Calculated properties

At the PBE level, Cs2Au2Br5Cl (Fmm2, No. 42) (+1.5% biaxial strain in the (001) plane) shows an atomic volume of 37.4 Å^3/atom.
At the rev-vdW-DF2 level, PbSnCO (P3m1, No. 156) shows a lowest zone-center optical phonon frequency (negative if imaginary) of 43.28 cm^-1.
Experimentally, Mo (Im-3m) has a volume of 15.57 Å³/atom (diffraction). According to PBE, Mo (Fm-3m) has an atomic volume of 16.0 Å^3/atom.
According to PBEsol, Ga2PAs (Pmn21) (-1% biaxial strain in the (001) plane) has an average electron effective mass of 0.07 m_0.
At the PBE+D3(BJ) level, MoTiS4 (molybdenum titanium sulfide) (P-3m1, No. 164) (+3% biaxial strain in the (0001) plane) shows an energy difference ΔE with respect to the unstrained lattice of 21.87 meV/atom and a mean in-plane normal stress in the tension-positive convention of 6.529 GPa.
According to EAM (force field), PtPdNi4 intermetallic (R-3m, No. 166) (remark: without LO-TO splitting) has a maximum zone-center phonon frequency (no LO-TO splitting) of 260 cm^-1.
At the PBE level, Mg3CdZn2Se6 (magnesium cadmium zinc selenide) (P3m1, No. 156) shows an average electron effective mass of 0.13 m_0.
At the HSE03 level, a two-dimensional crystal of PbMnCl2I2 (+1.2% biaxial strain in its plane) shows a calculated band gap of 3.47 eV.
According to PBEsol, TiO2 (titanium oxide) (P42/nmc, No. 137) (at 10 GPa) (remark: doubtful: it includes the strain energy of another functional's geometry) has an enthalpy difference with respect to the P21/c structure of 91.82 meV/atom.
According to PBE, macedonite (PbTiO3) (+1.5% biaxial strain in the (001) plane) (remark: doubtful: it relaxed to a cell whose proportions differ from the given one's by over 8%) has an average electron effective mass of 1.01 m_0.
According to CHGNet 0.3.0+D3(BJ) (machine-learned potential), SnCdO2 (P4mm) (at 1.5 GPa) has an atomic volume of 15.1 Å^3/atom.
At the PBE+D3(BJ) level, SrAgAs (strontium silver arsenide) (P63/mmc, No. 194) shows a Voigt–Reuss–Hill shear modulus of 35.43 GPa, an aggregate Young's modulus Y (VRH) of 87.36 GPa, a single-crystal elastic constant C11 of 131.3 GPa, a single-crystal elastic constant C12 of 48.70 GPa, a single-crystal elastic constant C13 of 24.31 GPa and a single-crystal elastic constant C33 of 68.19 GPa.
According to PET-OMAD-S (machine-learned potential), Ge3C (P-4m2, No. 115) has a bulk modulus B of 103 GPa.
Experiment gives unstrained SiO2 (P6222) a volume of 13.23 Å³/atom (diffraction). According to Tersoff (force field), beta-quartz SiO2 (-0.8% biaxial strain in the (10-10) plane) has an atomic volume of 14.2 Å^3/atom.
According to PBEsol, Li3SbAs2Cl2 (Fmm2) (at 3 GPa) has an a-axis lattice constant of 7.930 Å, a unit-cell edge length b of 10.83 Å, a unit-cell edge length c of 6.852 Å, a density ρ of 4.100 g/cm³, an average nearest-neighbor distance of 2.591 Å and a first-shell ⟨d⟩ at the Li site of 2.713 Å.
At the GFN1-xTB (tight binding) level, GaAlP2 (P3m1) shows an atomic volume of 21.9 Å^3/atom.
At the PBE level, BaAl2B2O7 (R32) (+3% biaxial strain in the (0001) plane) shows an average electron effective mass of 0.54 m_0.
According to HSE06@PBE, Ba2PbGeF12 (C2/m, No. 12) (-1.5% uniaxial strain along [010]) has a calculated Eg (direct) of 5.527 eV.
According to PBE0, CdAl2SnO6 (cadmium aluminum tin oxide) (P-3m1, No. 164) (-0.75% biaxial strain in the (0001) plane) has a calculated Eg (direct) of 1.218 eV.
According to PET-OMAD-S (machine-learned potential), InAl2BSb4 (P3m1, No. 156) has a formation energy from the elements of 0.18 eV/atom.
At the PBE level, a two-dimensional crystal of WSe2 (tungsten selenide) shows an ionization energy of 5.09 eV.
When unstrained WSi2 (I4/mmm) is measured, the volume is 13.48 Å³/atom (diffraction). According to PET-OMat-S (machine-learned potential), beta-WSi2 (-1.2% biaxial strain in the (0001) plane) has an atomic volume of 13.4 Å^3/atom.
At the PBE level, In3Ga4AlAs8 (indium gallium aluminum arsenide) (Pm, No. 6) shows a shortest In–X distance (X in the first shell) of 2.623 Å and a longest In bond length in the first coordination shell of 2.670 Å.
When unstrained LaNbO4 (monoclinic, C2/c) is measured, the density is 5.906 g/cm³ (powder, X-ray density, XRD unit cell). According to PBE, LaNbO4 (I41/a) (+1% biaxial strain in the (001) plane) has an a-axis lattice constant of 5.483 Å, a unit-cell edge length c of 11.62 Å, a density ρ of 5.623 g/cm³, an average nearest-neighbor distance of 1.985 Å, a shortest O–X distance (X in the first shell) of 1.878 Å and a longest O bond length in the first coordination shell of 1.878 Å.
At the PBE level, TiNb3Ru4 intermetallic (Cmmm, No. 65) (+2% uniaxial strain along [100]) shows a density of states N(E) averaged over approximately EF ± 0.2 eV of 1.031 states/eV per atom, an energy difference ΔE with respect to the unstrained lattice of 3.836 meV/atom and a uniaxial stress (tension positive) of 4.249 GPa.
According to r2SCAN, LaIr3Ge2 (P6/mmm) (+3% uniaxial strain along [1-100]) has a calculated band gap of 0.00 eV.
Measurements on InSb (F-43m) find a band gap of 0.18 eV (sphalerite, at Γ). According to vdW-DF2, zinc blende InSb (F-43m, No. 216) has a calculated band gap of 0.00 eV.
According to MACE-MPA-0 (machine-learned potential), BaAu2ZrSe4 (barium gold zirconium selenide) (Imm2, No. 44) (remark: without LO-TO splitting) has a maximum zone-center phonon frequency (no LO-TO splitting) of 231 cm^-1.
At the PBEsol level, YScIn2N4 (yttrium scandium indium nitride) (Cm, No. 8) (-2% biaxial strain in the (100) plane) shows a calculated Eg (direct) of 1.323 eV.
At the PET-OMAD-S (machine-learned potential) level, LuY2O4Cl (P4/mmm, No. 123) shows an atomic volume of 16.3 Å^3/atom.
According to r2SCAN, CdZn3S2Te2 (Cmm2, No. 35) (+1% uniaxial strain along [001]) has an atomic volume of 25.3 Å^3/atom.
As measured, NiFe (alloy, Fm-3m) has a saturation moment per atom of 1.64 μB (magnetic induction). At the LDA level, NiFe intermetallic (R-3m, No. 166) shows a magnetic moment per atom of 1.48 μ_B/atom.